HSE06@PBE run on K5AuPBi (space group P6_3mc, No. 186) finished: calculated minimum direct band gap = 1.128 eV
HSE06@PBE run on SnPSe3 (space group C2/m) finished: calculated energy gap = 0.8 eV [observed: SnPSe3 (Pc): band gap 2.0 eV (77 K)]